[HSEsol] Rh5Ni3 in I-4m2: computed band gap = 0.00 eV
[PBEsol] KUCuSe₃ in Cmcm: computed band gap = 0.00 eV
[HISS] CoPtFe₆ in P-6m2 (remark: not the ground state): computed band gap = 0.00 eV
[HISS] MnCr₂Co₃ in C2/m, on the lattice of MnPt2Co3 (remark: doubtful: the cell isn't fully relaxed): computed band gap = 0.00 eV
[rev-vdW-DF2] AuAlSe2 in R-3m: computed band gap = 0.77 eV
[DD-r2SCANH] C₂H₆Hg in P2₁/c: computed band gap = 6.79 eV
[PBEsol] Mg6GeO8 in Fm-3m, +0.8% biaxial strain in the (001) plane: computed band gap = 4.14 eV
[HISS] D019 WIr₃: computed band gap = 0.00 eV
[WC] wurtzite ZnTe: computed band gap = 1.27 eV [observed: ZnTe (P63mc): band gap 2.3 eV (nanostructure, micro-photoluminescence of single nanowires at room temperature)]
[r²SCAN] ordered CoS₀.₅Se₀.₅ in I-42d: computed band gap = 0.00 eV
[PBEsol] PtNi₂Pb₄ in R-3m: computed band gap = 0.00 eV
[HSE06] Ta2Co2AlAs in Pmm2: computed band gap = 0.74 eV
[HSE06] La₃SnN₂ in I4/mmm: computed band gap = 0.00 eV
[PBEsol] Ta₂CrCo in P4/mmm: computed band gap = 0.00 eV
[OFR2] In₄Al₂N₅As in P3m1, on the lattice of In4Ga2N5As: computed band gap = 0.00 eV
[PBEsol] Sb₂CrO₂S₃ in I4/mmm, spins alternating (001) planes: computed band gap = 0.00 eV
[PBEsol] InGaAlN3 in P-4m2, Pmm2 order with 40% unlike pairs (remark: doubtful: a label or description may not fit the structure that was computed): computed band gap = 1.10 eV
[HSE06+D3] C2H6Cd in P21/c: computed band gap = 4.86 eV
[PBEsol+DMFT] Zr₁₀CrW in P-1, -1.6% biaxial strain in the (001) plane: computed band gap = 0.00 eV
[LDA] GaSc₃N₃As in P3m1, on the lattice of GaIn3N3As: computed band gap = 0.00 eV
[r²SCAN] Zn₂GeVP₄ in I-4: computed band gap = 0.00 eV
[HSE06] Mg₃HgN₂O in P4/mmm: computed band gap = 0.32 eV
[HISS] C₆H₁₀S₂ in P2₁/c: computed band gap = 5.32 eV
[HSE12] GaTaO₄ in P2₁2₁2: computed band gap = 4.92 eV [observed: GaTaO4 (P2/c): band gap 4.61 eV (powder, diffuse reflectance)]
[PBEsol] Mn₂V₂Se₃S₃ in Pm, on the lattice of Co2V2Se3S3: computed band gap = 0.00 eV
[HSE06+D3] C₆H₁₀Br₂HgN₂S₄ in P-1, at 3 GPa: computed band gap = 3.91 eV
[HSE06] CaAg₂GeS₄ in I-42m, -1% uniaxial strain along [001]: computed band gap = 1.08 eV
[optB88-vdW] CaZnGe in P6₃/mmc: computed band gap = 0.00 eV
[r2SCAN+D3(BJ)] C₈H₄P₂ in P2₁/c (remark: doubtful: it relaxed to a cell whose proportions differ from the given one's by over 8%): computed band gap = 1.97 eV
[PBEsol] CdAl₂O₄ in P-42m: computed band gap = 2.33 eV
[HSE06] SrLiTeF in P4/nmm: computed band gap = 3.39 eV
[PBEsol] CrPt₉Ag₂ in P4/mmm, spins alternating (001) planes: computed band gap = 0.00 eV